Simulation summary

crystal; space group; case; functional; result; observed
NiLa₂GeO₆; P2₁/c; -; r2SCAN+U; formation enthalpy -2.83 eV/atom; -
CdHgAgTe₃; C2/m; (1 1 -2) surface; DFT (r2SCAN); surface energy σ 0.14 J/m^2; -
V3Re3OsGe; R-3m; -; DFT (r2SCAN); V/N 13.8 Å^3/atom; -
HfCuCsS₃; Cmcm; -; hybrid DFT (HSE06); calculated E_gap 1.67 eV; band gap = 1.7 eV (powder, diffuse reflectance)